DFT results

## Hf2TaTiO8 [P-4m2]
DFT (PBE) results
net spin moment: 0.1 μB per atom

## NaInO2 [R-3m]
DFT (PBEsol) results
volumetric mass density: 5.659 g/cm3
average distance from each atom to its closest neighbor: 2.267 Å
lattice parameter a: 3.245 Å
length of lattice vector c: 16.39 Å
⟨d⟩ from the In site to its 6 NNs: 2.210 Å
experiment: a = 3.235 Å (rhombohedral delafossite, hexagonal setting)

## ScInGa2O6 [R3], -2.4% uniaxial strain along [1-100]
MACE-MPA-0 (machine-learned potential) results
average volume per atom: 11 A^3/atom

## Y2ScAlO6 [P-6m2], +1% biaxial strain in (0001), no Poisson relaxation
DFT (r2SCAN) results
calculated min. direct gap: 3.623 eV

## Cs2Ge2Cl3Br3 [Cm], +2.25% shear strain between [001] and [010]
DFT-LDA results
remark: doubtful: the gap is so narrow that the bands may be inverted
direction-averaged hole mass m_h (harmonic mean): 0.029 mₑ

## TaNbAsN [Pc]
DFT (PBE) results
average volume per atom: 17 A^3/atom

## BaCaNb2O6 [P4/mmm], under biaxial strain of -2% in the (001) plane
PET-OMat-S (machine-learned potential) results
energy relative to the unstrained structure: 13.25 meV/atom
mean biaxial stress (tension positive): -7.947 GPa

## Sn2Si2CGe3 [Amm2], +1% uniaxial strain along [010]
DFT (PBEsol) results
average volume per atom: 21 A^3/atom

## Zr4CdAlC2 [P-6m2], +1.5% biaxial strain in the (0001) plane
DFT-LDA results
calculated electronic band gap: 0.0 eV

## Ti3CN2 [P-3m1], +0.5% biaxial strain in the (11-20) plane
PET-OMAD-S (machine-learned potential) results
energy relative to the unstrained structure: 0.816 meV/atom
mean biaxial stress (tension positive): 2.715 GPa

## MnFePt6 [P4/mmm], uniaxial strain ∥ [110]: +0.5%
DFT (r2SCAN) results
net spin moment: 1.2 μB per atom

## InGaScAlO6 [Cm], under biaxial strain of -1.2% in the (001) plane
BLYP results
remark: doubtful
direction-averaged hole mass m_h (harmonic mean): 2.916 mₑ

## HfZr3Se8 [P1]
GFN1-xTB (tight binding) results
calculated min. direct gap: 0.567 eV

## HfTi2VN4 [P2/m]
PET-OMat-S (machine-learned potential) results
softest optical mode frequency at q = 0 (negative if unstable): -65.22 cm-1

## Co3NiSi8 [C2/m], +3% biaxial strain in the (100) plane
DFT (PBE) results
density of states within about 0.4 eV of the Fermi energy: 0.315 states/eV per atom
energy relative to the unstrained structure: 23.32 meV/atom
mean biaxial stress (tension positive): 9.081 GPa

## SiCO4 [P2], +4.5% biaxial strain in (001), no Poisson relaxation
HSE06@PBE results
calculated min. direct gap: 7.995 eV

## Ba4TeSe3 [Pm-3m]
GW (G0W0@PBE) results
calculated min. direct gap: 2.923 eV

## CrSeTe [P3m1]
rev-vdW-DF2 results
density of states within about 0.2 eV of the Fermi energy: 0.525 states/eV per atom
mean magnitude of the group velocity on the Fermi surface: 4.316 10⁵ m/s
spin polarization near E_F: 55.57 %
highest spin moment of any atom: 2.581 Bohr magnetons

## argutite (GeO2)
DFT (PBE) results
elastic tensor component C33: 495.6 GPa
elastic tensor component C44: 130.2 GPa
ν (Hill average): 0.248
longitudinal acoustic velocity (polycrystalline average): 7.841 km s⁻¹
isotropic aggregate V_S: 4.538 km s⁻¹
Θ_D (elastic): 701.8 K
experiment: C33 599.4 GPa (single crystal, ultrasonics), C44 161.5 GPa (single crystal, ultrasonics), Poisson's ratio 0.26 (tetragonal), longitudinal speed of sound 8.56 km/s (rutile, 293 K, Hill average of single-crystal elastic constants, ultrasonic pulse), transverse speed of sound 4.85 km/s (rutile, polycrystal), Debye temperature 870 K (tetragonal)

## ZrAg [P4/nmm], at the lattice parameters of TiAg
DFT (r2SCAN) results
calculated electronic band gap: 0.0 eV

## TaVS5 [Pm], at 5 GPa
DFT (PBE) results
density of states within about 0.2 eV of the Fermi energy: 0.378 states/eV per atom

## SnZnS2 [R3m], under biaxial strain of +2.4% in the (0001) plane
DFT-LDA results
calculated electronic band gap: 0.7 eV

## HfSi3C2Ge2 [P3m1]
DFT (r2SCAN) results
density of states within about 0.2 eV of the Fermi energy: 0.280 states/eV per atom

## 2H-WSe2 [P6_3/mmc], under biaxial strain of -3.6% in the (0001) plane
PBE0@PBE results
calculated min. direct gap: 2.758 eV
experiment: unstrained WSe2 (P63/mmc): smallest direct gap 1.62 eV (spectroscopic ellipsometry)

## V2O5 [I4/mmm], under 7.5 GPa pressure
DFT (PBEsol) results
density of states within about 0.2 eV of the Fermi energy: 0.283 states/eV per atom

## MgLaLuO4 [I4mm], under 9 GPa pressure
MACE-MPA-0 (machine-learned potential) results
average volume per atom: 12 A^3/atom

## SnSb2S2Te2 [R3m], under biaxial strain of -1.2% in the (0001) plane
rev-vdW-DF2 results
strain perpendicular to the (0001) plane: 1.339 %

## BaHfO2S [P4/mmm]
MACE-MPA-0 (machine-learned potential) results
softest optical mode frequency at q = 0 (negative if unstable): -117.1 cm-1

## Y6ScInN8 [P2/m]
optB88-vdW results
E_f: -1.9 eV per atom

## Sr2HfZrO6 [Pmm2]
MACE-MPA-0 (machine-learned potential) results
softest optical mode frequency at q = 0 (negative if unstable): 44.58 cm-1

## C5HfN8 [I-4]
PET-OMat-S (machine-learned potential) results
softest optical mode frequency at q = 0 (negative if unstable): 137.4 cm-1

## ZnSnO3 [C2/m], uniaxial strain ∥ [001]: +3%
DFT (PBE) results
distance from oxygen to the furthest atom in its first coordination sphere: 2.229 Å
average transverse strain: -0.871 %